Simulation summary

Within r²SCAN, layered hexagonal (held flat) GaN with Sc on 20.8% of the cation sites (stress-free, one quasi-random Ga38Sc10N48 cell) is found to have a lattice constant a of 3.399 Å and a lattice constant c of 4.614 Å.
Within r²SCAN, NbNiP (Pnma) (axes b < a < c) is found to have a lattice constant a of 6.115 Å, a lattice constant b of 3.577 Å and a lattice constant c of 7.056 Å.
SrZnSb2 (Pnma) (setting with b shortest and a longest) was studied in r²SCAN (remark: without dispersion, so weakly bound layers or chains may lie too far apart), where its lattice constant a equals 23.066 Å, its lattice constant b equals 4.399 Å and its lattice constant c equals 4.443 Å. Measurements on it find a = 23.05, b = 4.37, c = 4.46 Å (diffraction, on the paper's own axes).
Within r2SCAN+rVV10, bulk rock-salt NbN (fully relaxed cell) (remark: not checked against measurements) is found to have a lattice constant a of 4.403 Å.
GaN (wurtzite), Mg content 8.33% and Nb content 4.17% of cation sites (0 GPa, Ga42Mg4Nb2N48 quasirandom supercell, single configuration) was studied in HSE06 (remark: not checked against measurements), where its lattice constant a equals 3.211 Å and its lattice constant c equals 5.194 Å.
GaSb was studied in r²SCAN, where its lattice constant a equals 6.136 Å. When it is measured, a = 6.096 Å (zincblende, 300 K).
Within HSE06, wurtzite AlN with Mg on 12.5% of the cation sites and Hf on 12.5% of the cation sites, with the dopants confined to every second basal plane (stress-free, Al36Mg6Hf6N48 cell) (remark: not checked against measurements) is found to have a lattice constant a of 3.198 Å and a lattice constant c of 5.054 Å.
Er-doped layered hexagonal AlN (41.7% of cation sites, layers held flat) (0 GPa, Al28Er20N48 quasirandom supercell, single configuration) was studied in r2SCAN+rVV10 (remark: not checked against measurements), where its lattice constant a equals 3.573 Å and its lattice constant c equals 4.575 Å.
Within r2SCAN+rVV10, wurtzite Al0.67Sc0.33N alloyed with La at 8.33% of the cation sites ((0001) film, +1% epitaxial strain, one Al28Sc16La4N48 SQS supercell) (remark: not checked against measurements) is found to have a lattice constant a of 3.363 Å and a lattice constant c of 5.039 Å.
Within PBEsol, beta-brass (CuZn) is found to have a lattice constant a of 2.9085 Å. When CuZn (Pm-3m) is measured, a = 2.95 Å (β' (β-brass), CsCl type, 298 K).
Ba-doped rock-salt MgO (4 Ba replacing Mg in 16 formula units) (SG P1, 1 SQS cell, unstressed, pc axes a ≤ b ≤ c) was studied in PBEsol (remark: not checked against measurements; the rock-salt cell is probably only metastable; the rock-salt cell is partly reconstructed), where its lattice constant a equals 4.603 Å, its lattice constant b equals 4.736 Å, its lattice constant c equals 4.790 Å, its volume per formula unit equals 26.06 Å³ and its largest deviation of a cell angle from 90° equals 2.3 degrees.
HfO2 in the polar orthorhombic Pca2_1 structure with Al replacing 6.25% and Y replacing 6.25% of the cations, charge-balanced by vacancies on 3.12% of the O sites (0 GPa, Hf28Al2Y2O62 quasirandom supercell, single configuration) was studied in r²SCAN (remark: not checked against measurements; the polar phase is strongly distorted), where its lattice constant a equals 5.220 Å, its lattice constant b equals 5.061 Å and its lattice constant c equals 5.065 Å.
Within PBEsol, polar orthorhombic HfO2 with Ce substituting for 3.12% of the cations (0 GPa, Hf31CeO64 quasirandom supercell, single configuration) is found to have a lattice constant a of 5.238 Å, a lattice constant b of 5.032 Å and a lattice constant c of 5.056 Å.
Within LDA, cation-codoped polar orthorhombic Hf0.5Zr0.5O2 containing Y (12.5% of cation sites) and W (6.25% of cation sites) (0 GPa, Hf13Zr13Y4W2O64 quasirandom supercell, single configuration) (remark: not checked against measurements) is found to have a lattice constant a of 5.223 Å, a lattice constant b of 5.026 Å and a lattice constant c of 5.043 Å.
(In, H) co-doped anatase TiO2 (1 In_Ti + 1 H_i in 8 f.u.) (configuration: lowest energy found, stress: zero, space group: Cm, axes: ideal anatase with a ≤ b) was studied in LDA (remark: not checked against measurements), where its lattice constant a equals 3.734 Å, its lattice constant b equals 3.791 Å, its lattice constant c equals 9.746 Å and its volume per formula unit equals 34.48 Å³.
Within r²SCAN, wurtzite AlN alloyed with Sc at 50% of the cation sites ((0001) film, +2% epitaxial strain, one Al24Sc24N48 SQS supercell) (remark: not checked against measurements) is found to have a lattice constant a of 3.444 Å and a lattice constant c of 4.665 Å.
polar orthorhombic (Pca21) Hf0.5Zr0.5O2 with Sr on 3.12% of the cation sites and compensating vacancies on 1.56% of the O sites ((001) film at -3% biaxial strain, one quasi-random Zr16Hf15SrO63 cell) was studied in r²SCAN (remark: not checked against measurements), where its lattice constant a equals 5.119 Å, its lattice constant b equals 4.905 Å and its lattice constant c equals 5.207 Å.
YRh3Si2 (P6/mmm) was studied in r²SCAN, where its lattice constant a equals 5.495 Å and its lattice constant c equals 3.640 Å.
Heusler Pd2ZrAl (Fm-3m) was studied in RPBE (remark: the lattice has imaginary phonons at 295 K in one or more functionals), where its lattice constant a equals 6.5064 Å. As measured, Pd2ZrAl (Fm-3m) has a = 6.39 Å (L2_1, polycrystal, powder XRD Rietveld).
Within r2SCAN+rVV10, In-doped layered hexagonal AlN (33.3% of cation sites, layers held flat) (wz (0001) in-plane lattice, ε_∥ = +2%, 1 SQS, Al32In16N48) (remark: not checked against measurements) is found to have a lattice constant a of 3.307 Å and a lattice constant c of 4.731 Å.
Within LDA, ZnO (wurtzite), Na content 25% and Ga content 25% of cation sites (0 GPa, Zn24Na12Ga12O48 quasirandom supercell, single configuration) (remark: not checked against measurements) is found to have a lattice constant a of 3.263 Å and a lattice constant c of 5.190 Å.
Within LDA, rutile-structured TiO2 with 1 aluminum substituted for titanium and 1 interstitially incorporated hydrogen per 8 formula units (lowest-energy configuration found, (110) film epitaxially strained to IrO2, space group P1, axes of the ideal rutile cell with a ≤ b) (remark: not checked against measurements) is found to have a lattice constant a of 4.392 Å, a lattice constant b of 4.488 Å, a lattice constant c of 3.140 Å, a volume per formula unit of 30.93 Å³ and a largest deviation of a cell angle from 90° of 0.7 degrees.
AlN (wurtzite), Sr content 8.33% and Ge content 8.33% of cation sites (0 GPa, Al40Sr4Ge4N48 quasirandom supercell, single configuration) was studied in PBEsol (remark: not checked against measurements), where its lattice constant a equals 3.179 Å and its lattice constant c equals 5.106 Å.
Within r2SCAN+rVV10, perovskite-phase SrTiO3 with Ge occupying 1 of the Ti sites in 8 formula units (R-3, cell relaxed at zero pressure, pseudocubic frame with a ≤ b ≤ c) (remark: not checked against measurements; its symmetry isn't settled) is found to have a lattice constant a of 3.884 Å, a lattice constant b of 3.884 Å, a lattice constant c of 3.884 Å, a volume per formula unit of 58.58 Å³ and a mean bond angle at the anions that join octahedra of 175.1 degrees.
Within r²SCAN, Ga0.75Sc0.25N in the NaCl (B1) structure containing 4.17% gadolinium on the metal sites (0 GPa, Ga34Sc12Gd2N48 quasirandom supercell, single configuration) (remark: not checked against measurements) is found to have a lattice constant a of 4.341 Å.
a random wurtzite Al0.917B0.083N alloy was studied in r²SCAN, where its lattice constant a equals 3.063 Å, its lattice constant c equals 4.917 Å, its mean Al-N bond length equals 1.886 Å and its mean B-N bond length equals 1.667 Å.
Within r²SCAN, layered hexagonal (held flat) AlN with In on 8.33% of the cation sites (clamped to the wurtzite phase's (0001) plane at -3% biaxial strain, one quasi-random Al44In4N48 cell) (remark: not checked against measurements) is found to have a lattice constant a of 3.048 Å and a lattice constant c of 5.092 Å.
wurtzite AlN with Y on 16.7% of the cation sites, with the dopants confined to every second basal plane (stress-free, Al40Y8N48 cell) was studied in r²SCAN (remark: not checked against measurements), where its lattice constant a equals 3.227 Å and its lattice constant c equals 5.109 Å.
Lu-doped layered hexagonal AlN (33.3% of cation sites, layers held flat) (wz (0001) in-plane lattice, ε_∥ = -3%, 1 SQS, Al32Lu16N48) was studied in LDA (remark: not checked against measurements), where its lattice constant a equals 3.192 Å and its lattice constant c equals 4.805 Å.
polar orthorhombic (Pca21) Hf0.5Zr0.5O2 with La on 6.25% of the cation sites and compensating vacancies on 1.56% of the O sites ((111) film at -3% biaxial strain, one quasi-random Hf15Zr15La2O63 cell) was studied in r²SCAN (remark: not checked against measurements), where its lattice constant a equals 5.230 Å, its lattice constant b equals 5.043 Å and its lattice constant c equals 5.104 Å.
Within HSE06, wurtzite Al0.67Sc0.33N with Mg on 4.17% of the cation sites and Si on 4.17% of the cation sites (stress-free, one quasi-random Al28Sc16Si2Mg2N48 cell) (remark: not checked against measurements) is found to have a lattice constant a of 3.264 Å and a lattice constant c of 5.009 Å.
a random wurtzite Ga0.25Al0.75N alloy was studied in r²SCAN, where its lattice constant a equals 3.125 Å, its lattice constant c equals 5.037 Å, its mean Al-N bond length equals 1.893 Å and its mean Ga-N bond length equals 1.945 Å.